Calculated properties

According to HSE, 3C-aluminium nitride has a computed band gap of 4.55 eV. Measurements on it find a band gap of 5.34 eV (zinc blende, indirect). According to r²SCAN, ordered Ga0.5Al0.5N (space group Cm, monoclinic) has a computed band gap of 3.27 eV. According to GGA-PBE, a two-dimensional crystal of Bi2Sb2As2Se2Te7 has a computed band gap of 0.39 eV. According to GGA-PBEsol, the (110) facet of HfFeSe (space group F-43m, cubic) (10.1 Å thin film) (remark: doubtful) has a computed band gap of 0.00 eV. According to r²SCAN, a two-dimensional crystal of MoSTe (space group R3m, rhombohedral) (5L) has a computed band gap of 0.00 eV. At the GGA-PBE level, the (11-20) facet of ordered Hg0.5Zn0.5S0.5Se0.5 (space group P3m1, trigonal) (4.0 Å thin film) shows a computed band gap of 2.31 eV. At the PBE+D3(BJ) level, a sheet of PbSnBr6 (space group R3) (1 layer) shows a computed band gap of 1.77 eV. At the HSE03 level, ordered Zr0.5Ti0.5O2 (space group P21212, orthorhombic) shows a computed band gap of 3.96 eV. Experimentally, Zr0.5Ti0.5O2 (alloy, Pbcn) has a band gap of 3.65 eV (diffuse reflectance at room temperature). According to GGA-PBE, LiSrCa3GaAs4 (space group Cm, monoclinic) has a computed band gap of 0.16 eV. At the PBE+D3(BJ) level, ordered InSe0.5S0.5 (space group C2/m, monoclinic) (remark: doubtful) shows a computed band gap of 0.53 eV. According to GGA-PBE, the (010) facet of Hf3ZrCN (space group Amm2, orthorhombic) (7.5 Å thin film) has a computed band gap of 0.00 eV. According to r²SCAN, the (001) facet of bronze-phase titanium(IV) oxide (12.4 Å thin film) has a computed band gap of 2.95 eV. Experiment gives TiO2 (TiO2 (B), C2/m) a band gap of 3.0 eV (n-type). At the GGA-PBE level, a two-dimensional crystal of In3AlGa2S6 shows a computed band gap of 2.22 eV. According to r2SCAN+SOC, the (010) facet of WZrSi2 (space group Pmc21, orthorhombic) (10.0 Å thin film) has a computed band gap of 0.00 eV. According to GGA-PBEsol, the (010) facet of Al2GeSiO7 (space group Cm, monoclinic) (11.8 Å thin film) has a computed band gap of 2.91 eV. According to GGA-PBEsol, Zr2Si (dizirconium silicide) (space group I4/mcm, tetragonal) has a computed band gap of 0.00 eV. Measurements on it find a band gap of 0 eV (tetragonal, metallic, no gap). According to PBE+D4, Li3PSe4 (lithium tetraselenophosphate) (space group I-42m, tetragonal) has a computed band gap of 1.74 eV. At the PBE+D4 level, a sheet of In2Ga2SeS3 shows a computed band gap of 1.79 eV. At the GGA-PBE level, the (11-20) facet of NaSn2As2 (space group R-3m, rhombohedral) (6.1 Å thin film) shows a computed band gap of 0.00 eV. In the lab, bulk NaSn2As2 (R-3m) shows a band gap of 0 eV (metallic, no gap). At the DFT-LDA level, a sheet of Ga2TeSe (space group Cm) (1 layer) shows a computed band gap of 1.52 eV. Experiment gives GaTe0.5Se0.5 (alloy, monoclinic, C2/m) a band gap of 1.8 eV (nanostructure, photoluminescence). At the HSE06@PBE level, LaSi2NbO8 (space group I-4m2, tetragonal) shows a computed band gap of 4.25 eV. According to HSE, CrPt3Se8 (space group P2/m) has a computed band gap of 0.00 eV. At the HSE03 level, a two-dimensional crystal of orthorhombic germanium(II) sulfide (space group Pnma, orthorhombic) (3L) shows a computed band gap of 1.79 eV. When GeS (Pnma) is measured, the band gap is 1.6 eV (nanostructure, 60 layers, absorption edge). At the SCAN level, the (111) facet of vacancy-ordered double perovskite rubidium hexachloropalladate(IV) (space group Fm-3m, cubic) (5.7 Å thin film) shows a computed band gap of 1.86 eV. According to HSE06@PBE, diamond (carbon) has a computed band gap of 5.28 eV. When it is measured, the band gap is 5.33 eV (diamond, indirect). At the r2SCAN+D3(BJ) level, LiAlC (space group F-43m, cubic) shows a computed band gap of 1.20 eV. At the r²SCAN level, Al3GaN4 (space group Pm) shows a computed band gap of 4.22 eV. Measurements on Al3GaN4 (alloy, P63mc) find a band gap of 5.2 eV (film, doped, 295 K, photoluminescence). According to DFT-LDA, Pd3Pt2NiGe3 (space group Pm, monoclinic) has a computed band gap of 0.00 eV. According to GGA-PBE, CrTaSe4 (space group Pmn21) has a computed band gap of 0.00 eV. At the HSE06@PBE level, the (010) facet of AlH3 (aluminium hydride) (space group Pnnm, orthorhombic) (3.7 Å thin film) shows a computed band gap of 4.42 eV. Experiment gives bulk AlH3 (R-3c) an optical gap of 3.72 eV (powder, UV-vis diffuse reflectance absorption edge). At the r²SCAN level, PdCo3 (space group P-6m2, hexagonal) shows a computed band gap of 0.00 eV. According to HSE, the (10-10) facet of wurtzite magnesium monoxide (space group P63mc, hexagonal) (17.2 Å thin film) has a computed band gap of 4.40 eV. In the lab, bulk MgO (Fm-3m) shows a band gap of 7.77 eV (reflectance).